First-principles data

Ga4PAs3 (space group Pmm2)
functional: DFT-r2SCAN
bulk modulus K: 77 GPa

LaLuTa2O8 (space group C2), -2.4% biaxial strain in the (100) plane
functional: DFT-PBEsol
volume per atom: 12.3 Å³ per atom

ScInNAs (space group P3m1, trigonal)
functional: PET-OMAD-S (machine-learned potential)
elastic stiffness constant C44: 6.84 GPa

SnNi₄Lu (space group F-43m, cubic), +0.5% equibiaxial strain in (001)
functional: CHGNet 0.3.0 (machine-learned potential)
energy difference ΔE with respect to the unstrained lattice: 0.177 meV atom⁻¹
average in-plane stress (σxx + σyy)/2 (tensile > 0): 0.408 GPa

GeSi2 (space group C2/m)
functional: DFT (LDA)
volume per atom: 20.2 Å³ per atom

BaAu5 (space group P6/mmm), +4.5% uniaxial strain along [1-100]
functional: DFT-r2SCAN
remark: doubtful
cell parameter along the c axis: 4.476 Å
observed: unstrained BaAu5 (P6/mmm): a = 5.69, c = 4.542 Å (diffraction)

Zn2SeTe (space group R3m)
functional: PBE+D4
calculated Eg: 0.58 eV
observed: ZnSe0.5Te0.5 (alloy, F-43m): band gap = 2.3 eV

CdThSe₃ (space group Cmcm, orthorhombic)
functional: DFT-r2SCAN
remark: doubtful
hole effective mass mh* harmonically averaged over directions: 0.337 m0

AgInSe (space group P4/mmm, tetragonal), with the lattice vectors of InNaSe
functional: WC
remark: doubtful
electronic density of states near the Fermi level (within about 0.2 eV): 0.365 states/eV per atom
avg. Fermi velocity vF: 6.152 10⁵ m/s

CuPt₃ (space group P-6m2, hexagonal), with the lattice vectors of Co₃Cu
functional: DFT-r2SCAN
electronic density of states near the Fermi level (within about 0.2 eV): 0.635 states/eV per atom
avg. Fermi velocity vF: 6.831 10⁵ m/s

Ta₂O₅ (space group Pmmn, orthorhombic)
functional: CHGNet 0.3.0 (machine-learned potential)
volume per atom: 14.2 Å³ per atom
observed: Ta2O5 (Pmmm): volume = 12.73 Å³/atom (diffraction)

Zr₂LaKO₆ (space group I-42m, tetragonal), at 4.5 GPa
functional: DFT (LDA)
relative volume variation: -2.409 %

Zn5S3Se2 (space group I-4m2)
functional: DFT-r2SCAN
VRH shear modulus G: 33.24 GPa
Young's modulus (Voigt–Reuss–Hill average): 86.56 GPa
elastic stiffness constant C11: 126.6 GPa
elastic stiffness constant C12: 33.45 GPa
elastic stiffness constant C13: 59.29 GPa

Ta₂LiKO₆ (space group R3, rhombohedral)
functional: HSE06@PBE
calculated Eg: 4.44 eV

Ta₆CAsN₄ (space group Pm, monoclinic), +2% axial strain in the [100] direction
functional: DFT-PBE
lattice constant a: 5.557 Å
b lattice parameter: 5.995 Å
cell parameter along the c axis: 5.460 Å
crystal density: 13.00 g/cm^3
average nearest-neighbor distance ⟨dNN⟩: 2.131 Å
shortest Ta–neighbor distance in the first coordination shell: 2.030 Å

GeSb₂O₆ (space group P-31m, trigonal)
functional: DFT-PBEsol
hole effective mass mh* harmonically averaged over directions: 0.622 m0
VRH shear modulus G: 49.63 GPa
Young's modulus (Voigt–Reuss–Hill average): 129.7 GPa
elastic stiffness constant C11: 250.3 GPa
elastic stiffness constant C12: 127.6 GPa

W2MoHfSi5 (space group Cm)
functional: PET-MAD-S 1.6 (machine-learned potential)
remark: without LO-TO splitting
highest Γ-point phonon frequency: 407 cm⁻¹

Cd₂OS (space group P3m1, trigonal), +3.6% equibiaxial strain in (0001)
functional: DFT-PBEsol
strain along the (0001) plane normal: -3.832 %

Ge₂SSe (space group Pmn2₁, orthorhombic)
functional: r2SCAN+rVV10
total energy with respect to the Pm-ordered phase: 0.920 meV atom⁻¹

Sn₃C₂Si (space group Cm, monoclinic)
functional: DFT (LDA)
electronic density of states near the Fermi level (within about 0.2 eV): 0.357 states/eV per atom

Ga3P2As (space group P3m1), +4.5% shear strain between [11-20] and [0001]
functional: HSE06@PBE
calculated lowest direct band-gap energy E_dir: 1.988 eV

ZrHf₂C₃ (space group Cmmm, orthorhombic)
functional: DFT-PBEsol
electronic density of states near the Fermi level (within about 0.4 eV): 0.143 states/eV per atom

CuK₂As (space group Cmcm, orthorhombic), at 3 GPa
functional: optB88-vdW
conduction-band effective mass: 0.37 m0

NbTiCN (space group R3m, rhombohedral)
functional: MACE-MPA-0 (machine-learned potential)
volume per atom: 10.4 Å³ per atom